Simulation summary

1. Al (space group P6/mmm): hybrid DFT (HSE06) atomic volume 17 Å³ per atom [lab value: Al (Fm-3m): volume 16.41 Å³/atom (diffraction)]
2. LiMgBi (space group P6_3mc): DFT (PBEsol) atomic volume 25 Å³ per atom
3. CsK2H2F (space group Immm): DFT (LDA) atomic volume 22 Å³ per atom
4. Y3SbAsSe (space group C2): DFT (PBEsol) atomic volume 25 Å³ per atom
5. BaPtAuGe2 (space group I-4m2): HSE03+SOC atomic volume 22 Å³ per atom
6. Ag2ZrSeTe2 (space group Cmc2_1): PET-OMat-S (machine-learned potential) atomic volume 26 Å³ per atom
7. Ti4RuCu (space group P4/mmm): DFT (PBEsol) atomic volume 15 Å³ per atom
8. TiAgZn2 (space group Fm-3m): PBEsol+SOC atomic volume 15 Å³ per atom
9. CsAuZnTe2 (space group Cmme): r2SCAN+D3(BJ)-ATM atomic volume 34 Å³ per atom
10. SrMgCdSn2 (space group F222): MS-PBEl atomic volume 28 Å³ per atom
11. Zr2CrN (space group R-3m): DFT (LDA) (remark: doubtful: it relaxed to a cell whose proportions differ from the given one's by over 8%) atomic volume 14 Å³ per atom
12. ZnPtAs (space group F-43m): hybrid DFT (HSE06) atomic volume 18 Å³ per atom